{"formula": "BiFeO₃", "sg": "R3m, rhombohedral", "xc": "CHGNet 0.3.0 (machine-learned potential)", "mean atomic volume [Å3/atom]": 13.4, "measured": "BiFeO3 (R3c): volume = 12.48 Å³/atom (diffraction)"}